DFT results

Ca5Ga6V4O24 (I4122) by a learned potential, on a structure that the potential relaxed and DFT didn't → mean atomic volume of the structure optimised with a machine-learned potential and not with DFT 12.04 Å3/atom, MLIP formation energy (MLIP-relaxed structure, no DFT relaxation) -2.655 eV atom⁻¹, MLIP energy above competing phases (MLIP-relaxed structure, no DFT relaxation) 56 meV/atom
HN2Zr6 (P-31m, trigonal) by a learned potential, on a structure that the potential relaxed and DFT didn't → mean atomic volume of the structure optimised with a machine-learned potential and not with DFT 16.05 Å3/atom, MLIP formation energy (MLIP-relaxed structure, no DFT relaxation) -0.940 eV atom⁻¹, MLIP energy above competing phases (MLIP-relaxed structure, no DFT relaxation) 61 meV/atom
HK3Mo3O11 (Pc, monoclinic) by a learned potential, on a structure that the potential relaxed and DFT didn't → mean atomic volume of the structure optimised with a machine-learned potential and not with DFT 16.64 Å3/atom, MLIP formation energy (MLIP-relaxed structure, no DFT relaxation) -2.025 eV atom⁻¹, MLIP energy above competing phases (MLIP-relaxed structure, no DFT relaxation) 64 meV/atom
Mn2Nd2O7 (Fd-3m, cubic) by a learned potential, on a structure that the potential relaxed and DFT didn't → mean atomic volume of the structure optimised with a machine-learned potential and not with DFT 11.66 Å3/atom, MLIP formation energy (MLIP-relaxed structure, no DFT relaxation) -2.796 eV atom⁻¹, MLIP energy above competing phases (MLIP-relaxed structure, no DFT relaxation) 3 meV/atom
LiBaLaRuSi (P4/nmm) by a learned potential, on a structure that the potential relaxed and DFT didn't → mean atomic volume of the structure optimised with a machine-learned potential and not with DFT 29.64 Å3/atom, MLIP formation energy (MLIP-relaxed structure, no DFT relaxation) -0.400 eV atom⁻¹, MLIP energy above competing phases (MLIP-relaxed structure, no DFT relaxation) 73 meV/atom
dizirconium silicide (I4/mmm, tetragonal) by a learned potential, on a structure that the potential relaxed and DFT didn't → mean atomic volume of the structure optimised with a machine-learned potential and not with DFT 19.16 Å3/atom, MLIP formation energy (MLIP-relaxed structure, no DFT relaxation) -0.701 eV atom⁻¹, MLIP energy above competing phases (MLIP-relaxed structure, no DFT relaxation) 106 meV/atom; vs expt.: Zr2Si (CuAl2 type, I4/mcm): formation enthalpy -50 kcal/mol (298 K); Zr2Si (I4/mcm): volume 19.39 Å³/atom (diffraction)
AsLa2LiO6 (R-3, rhombohedral) by a learned potential, on a structure that the potential relaxed and DFT didn't → mean atomic volume of the structure optimised with a machine-learned potential and not with DFT 11.13 Å3/atom, MLIP formation energy (MLIP-relaxed structure, no DFT relaxation) -2.977 eV atom⁻¹, MLIP energy above competing phases (MLIP-relaxed structure, no DFT relaxation) -20 meV/atom
GaNa3O4 (P-1, triclinic) by a learned potential, on a structure that the potential relaxed and DFT didn't → mean atomic volume of the structure optimised with a machine-learned potential and not with DFT 13.55 Å3/atom, MLIP formation energy (MLIP-relaxed structure, no DFT relaxation) -1.628 eV atom⁻¹, MLIP energy above competing phases (MLIP-relaxed structure, no DFT relaxation) 115 meV/atom
Cu4Ag4Al3 (I4/mmm) by a learned potential, on a structure that the potential relaxed and DFT didn't → mean atomic volume of the structure optimised with a machine-learned potential and not with DFT 14.27 Å3/atom, MLIP formation energy (MLIP-relaxed structure, no DFT relaxation) -0.085 eV atom⁻¹, MLIP energy above competing phases (MLIP-relaxed structure, no DFT relaxation) 52 meV/atom
La2NSe (P4/nmm) by a learned potential, on a structure that the potential relaxed and DFT didn't → mean atomic volume of the structure optimised with a machine-learned potential and not with DFT 23.97 Å3/atom, MLIP formation energy (MLIP-relaxed structure, no DFT relaxation) -1.692 eV atom⁻¹, MLIP energy above competing phases (MLIP-relaxed structure, no DFT relaxation) 166 meV/atom
B5PbZr3 (R-3m, rhombohedral) by a learned potential, on a structure that the potential relaxed and DFT didn't → mean atomic volume of the structure optimised with a machine-learned potential and not with DFT 12.67 Å3/atom, MLIP formation energy (MLIP-relaxed structure, no DFT relaxation) -0.895 eV atom⁻¹, MLIP energy above competing phases (MLIP-relaxed structure, no DFT relaxation) 45 meV/atom
Cu2NaO5V (P4mm, tetragonal) by a learned potential, on a structure that the potential relaxed and DFT didn't → mean atomic volume of the structure optimised with a machine-learned potential and not with DFT 13.79 Å3/atom, MLIP formation energy (MLIP-relaxed structure, no DFT relaxation) -1.496 eV atom⁻¹, MLIP energy above competing phases (MLIP-relaxed structure, no DFT relaxation) 179 meV/atom
Ba3Bi4Hf4K5O24 (P-43m, cubic) by a learned potential, on a structure that the potential relaxed and DFT didn't → mean atomic volume of the structure optimised with a machine-learned potential and not with DFT 14.18 Å3/atom, MLIP formation energy (MLIP-relaxed structure, no DFT relaxation) -2.384 eV atom⁻¹, MLIP energy above competing phases (MLIP-relaxed structure, no DFT relaxation) 21 meV/atom
Hf3La4N8 (C2/m, monoclinic) by a learned potential, on a structure that the potential relaxed and DFT didn't → mean atomic volume of the structure optimised with a machine-learned potential and not with DFT 15.92 Å3/atom, MLIP formation energy (MLIP-relaxed structure, no DFT relaxation) -1.439 eV atom⁻¹, MLIP energy above competing phases (MLIP-relaxed structure, no DFT relaxation) 229 meV/atom
C7Sr4 (I-42d, tetragonal) by a learned potential, on a structure that the potential relaxed and DFT didn't → mean atomic volume of the structure optimised with a machine-learned potential and not with DFT 17.79 Å3/atom, MLIP formation energy (MLIP-relaxed structure, no DFT relaxation) -0.117 eV atom⁻¹, MLIP energy above competing phases (MLIP-relaxed structure, no DFT relaxation) 71 meV/atom
Sb2Sn2Sr2Te (R-3m, rhombohedral) by a learned potential, on a structure that the potential relaxed and DFT didn't → mean atomic volume of the structure optimised with a machine-learned potential and not with DFT 32.75 Å3/atom, MLIP formation energy (MLIP-relaxed structure, no DFT relaxation) -0.923 eV atom⁻¹, MLIP energy above competing phases (MLIP-relaxed structure, no DFT relaxation) 10 meV/atom
Ga14Ge10N32Zn7 (Pm, monoclinic) by a learned potential, on a structure that the potential relaxed and DFT didn't → mean atomic volume of the structure optimised with a machine-learned potential and not with DFT 11.44 Å3/atom, MLIP formation energy (MLIP-relaxed structure, no DFT relaxation) -0.460 eV atom⁻¹, MLIP energy above competing phases (MLIP-relaxed structure, no DFT relaxation) 20 meV/atom
SbTa2Zr (P4/nmm, tetragonal) by a learned potential, on a structure that the potential relaxed and DFT didn't → mean atomic volume of the structure optimised with a machine-learned potential and not with DFT 20.46 Å3/atom, MLIP formation energy (MLIP-relaxed structure, no DFT relaxation) -0.186 eV atom⁻¹, MLIP energy above competing phases (MLIP-relaxed structure, no DFT relaxation) 249 meV/atom
Ca2Cd2Ga9Na (Immm, orthorhombic) by a learned potential, on a structure that the potential relaxed and DFT didn't → mean atomic volume of the structure optimised with a machine-learned potential and not with DFT 20.41 Å3/atom, MLIP formation energy (MLIP-relaxed structure, no DFT relaxation) -0.267 eV atom⁻¹, MLIP energy above competing phases (MLIP-relaxed structure, no DFT relaxation) 31 meV/atom
WPt14Ge (P2/m) by a learned potential, on a structure that the potential relaxed and DFT didn't → mean atomic volume of the structure optimised with a machine-learned potential and not with DFT 14.95 Å3/atom, MLIP formation energy (MLIP-relaxed structure, no DFT relaxation) -0.086 eV atom⁻¹, MLIP energy above competing phases (MLIP-relaxed structure, no DFT relaxation) 99 meV/atom
AsKNi2Si (P4/nmm, tetragonal) by a learned potential, on a structure that the potential relaxed and DFT didn't → mean atomic volume of the structure optimised with a machine-learned potential and not with DFT 18.77 Å3/atom, MLIP formation energy (MLIP-relaxed structure, no DFT relaxation) -0.259 eV atom⁻¹, MLIP energy above competing phases (MLIP-relaxed structure, no DFT relaxation) 280 meV/atom
V2CAs2 (P63/mmc) by a learned potential, on a structure that the potential relaxed and DFT didn't → mean atomic volume of the structure optimised with a machine-learned potential and not with DFT 13.48 Å3/atom, MLIP formation energy (MLIP-relaxed structure, no DFT relaxation) -0.311 eV atom⁻¹, MLIP energy above competing phases (MLIP-relaxed structure, no DFT relaxation) 187 meV/atom
AlPt2Ru2Ti2 (I4/mmm, tetragonal) by a learned potential, on a structure that the potential relaxed and DFT didn't → mean atomic volume of the structure optimised with a machine-learned potential and not with DFT 14.42 Å3/atom, MLIP formation energy (MLIP-relaxed structure, no DFT relaxation) -0.785 eV atom⁻¹, MLIP energy above competing phases (MLIP-relaxed structure, no DFT relaxation) 74 meV/atom
N3PdW2 (P-6m2, hexagonal) by a learned potential, on a structure that the potential relaxed and DFT didn't → mean atomic volume of the structure optimised with a machine-learned potential and not with DFT 10.91 Å3/atom, MLIP formation energy (MLIP-relaxed structure, no DFT relaxation) -0.281 eV atom⁻¹, MLIP energy above competing phases (MLIP-relaxed structure, no DFT relaxation) 39 meV/atom
TaNi5Te2 (I4/mmm) by a learned potential, on a structure that the potential relaxed and DFT didn't → mean atomic volume of the structure optimised with a machine-learned potential and not with DFT 16.28 Å3/atom, MLIP formation energy (MLIP-relaxed structure, no DFT relaxation) -0.209 eV atom⁻¹, MLIP energy above competing phases (MLIP-relaxed structure, no DFT relaxation) 97 meV/atom
Ge2Li (F-43m, cubic) by a learned potential, on a structure that the potential relaxed and DFT didn't → mean atomic volume of the structure optimised with a machine-learned potential and not with DFT 19.44 Å3/atom, MLIP formation energy (MLIP-relaxed structure, no DFT relaxation) 0.039 eV atom⁻¹, MLIP energy above competing phases (MLIP-relaxed structure, no DFT relaxation) 230 meV/atom
Ni5S2Ta (I4/mmm, tetragonal) by a learned potential, on a structure that the potential relaxed and DFT didn't → mean atomic volume of the structure optimised with a machine-learned potential and not with DFT 13.95 Å3/atom, MLIP formation energy (MLIP-relaxed structure, no DFT relaxation) -0.373 eV atom⁻¹, MLIP energy above competing phases (MLIP-relaxed structure, no DFT relaxation) 110 meV/atom
BaRu10O24 (P2/m) by a learned potential, on a structure that the potential relaxed and DFT didn't → mean atomic volume of the structure optimised with a machine-learned potential and not with DFT 12.60 Å3/atom, MLIP formation energy (MLIP-relaxed structure, no DFT relaxation) -1.001 eV atom⁻¹, MLIP energy above competing phases (MLIP-relaxed structure, no DFT relaxation) 137 meV/atom
Ag10Pt5Sn (R-3m, rhombohedral) by a learned potential, on a structure that the potential relaxed and DFT didn't → mean atomic volume of the structure optimised with a machine-learned potential and not with DFT 16.14 Å3/atom, MLIP formation energy (MLIP-relaxed structure, no DFT relaxation) -0.057 eV atom⁻¹, MLIP energy above competing phases (MLIP-relaxed structure, no DFT relaxation) 58 meV/atom
Al4Cu9K (I4/mcm, tetragonal) by a learned potential, on a structure that the potential relaxed and DFT didn't → mean atomic volume of the structure optimised with a machine-learned potential and not with DFT 14.70 Å3/atom, MLIP formation energy (MLIP-relaxed structure, no DFT relaxation) -0.073 eV atom⁻¹, MLIP energy above competing phases (MLIP-relaxed structure, no DFT relaxation) 115 meV/atom
ordered Ta2Te0.5Se0.5 (Pmma, orthorhombic) by a learned potential, on a structure that the potential relaxed and DFT didn't → mean atomic volume of the structure optimised with a machine-learned potential and not with DFT 20.28 Å3/atom, MLIP formation energy (MLIP-relaxed structure, no DFT relaxation) -0.418 eV atom⁻¹, MLIP energy above competing phases (MLIP-relaxed structure, no DFT relaxation) -2 meV/atom
Bi22In24SiTe (P4mm, tetragonal) by a learned potential, on a structure that the potential relaxed and DFT didn't → mean atomic volume of the structure optimised with a machine-learned potential and not with DFT 29.13 Å3/atom, MLIP formation energy (MLIP-relaxed structure, no DFT relaxation) 0.001 eV atom⁻¹, MLIP energy above competing phases (MLIP-relaxed structure, no DFT relaxation) 32 meV/atom